Simulation summary

compound  space group  method  intrinsic resistivity at 300 K [μΩ cm]  experimental value
Rb2Au3  Immm  PBEsol with spin–orbit coupling  17.0  -
TiPt5Ga  P4/mmm  PBEsol with spin–orbit coupling  16.0  -
Heusler LiNi2Ge  -  r2SCAN  9.5  -
C16 Zr2Ni  I4/mcm  r2SCAN  88.0  -
L12 Ni3Sn  -  r2SCAN  36.0  Ni3Sn (P63/mmc): resistivity = 6.5 μΩ cm (single crystal, 300 K, resistivity with current along c)
Heusler Ni2ZnGe  -  r2SCAN  15.0  -
TbMn6Ge6  P6/mmm  PBEsol  72.0  -
LaAgSb2  P4/nmm  PBEsol with spin–orbit coupling  29.0  -